Formula  Symmetry  System  Method  Remark  Theoretical band gap [eV]  expt.
orthorhombic Rb2P2SO5  #44  -  r²SCAN  -  4.64  -
monoclinic Cu2CdSnS2Te2  #5  -  r2SCANh  -  0.79  -
monoclinic Mg2HgO3  #12  -  GGA-PBEsol  -  1.69  -
orthorhombic Sc2TiN3  #71  -  r²SCAN  -  0.00  -
rhombohedral WMoO6  #160  -  HSE  -  3.45  -
orthorhombic Al4PAs3  #25  -  r²SCAN  -  1.66  -
orthorhombic Y2NiZnSi2  #25  at 10 GPa  HSEsol  -  0.00  -
VInAsF6  P3  -  TASK  -  2.53  -
RbIr2As2  I4/mmm  -  optB88-vdW  -  0.00  -
trigonal Fe2Al  #164  -  GAM  -  0.00  -
HgBeZn2S2Se2  P2  +4.5% shear strain between [001] and [010]  DD-RSH-CAM  -  2.46  -
tetragonal HfInSe  #129  -  HSEsol+SOC  -  0.00  -
tetragonal CaAg2SiTe4  #121  -  HSE  -  1.92  -
SrSiN2  I-42d  -  GW (G0W0 from HSE06)  -  5.20  SrSiN2 (P21/c): optical gap 4.2 eV (roughly, at an unstated temperature)
monoclinic Hg2Ga2S3Se  #8  -  vdW-DF-C09  -  0.00  -
TaMn3Ge2C2  P3m1  -  BEEF-vdW  -  0.00  -
trigonal CsGeSbBr6  #149  -  r2SCAN+D3(BJ)  -  3.01  -
orthorhombic GeSi4C5  #44  -  HSE  -  2.18  -
L12 Pd3Sn  -  -  rSCAN  -  0.00  -
rocksalt BaO  -  -  mTASK  -  3.83  band gap 4.0 eV (rocksalt)
orthorhombic RuGe  #62  on the lattice of NiGe  HSE  -  0.00  unstrained RuGe (B20 cubic, P213): band gap 0.15 eV (ceramic, electrical resistivity)
SrZrN2  P4/nmm  on the lattice of SrTiN2  HSE  -  2.08  -
PbB2SiO6  R-3  on the lattice of PbB2GeO6  r²SCAN  -  4.74  -
rhombohedral Zn2AlBiO6  #146  -2% biaxial strain in the (11-20) plane  GGA-PBEsol  -  0.86  -
trigonal TaNb3C2As2  #156  on the lattice of TaNb3C2P2  HSE12+SOC  -  0.00  -
cubic HfRuIrAl  #216  +2% uniaxial strain along [111], other dimensions held  HSE  -  0.51  -
monoclinic Si3GeCl8  #6  -  DSH  -  4.27  -
triclinic Pt3STeSe4  #1  -  SCAN+rVV10  doubtful: so small a gap may close between the k-points  0.02  -
TeSe2  C2/m  -1.5% biaxial strain in the (100) plane  HSE06+D3(BJ)  -  1.15  -
tetragonal CdSnZn2Te4  #82  -  HSE  -  0.91  -
tetragonal Ti2Nb2N3  #139  -  PBEsol+DMFT  -  0.00  -
tetragonal TiSnO4  #119  1 + 1 superlattice  WC  -  2.35  -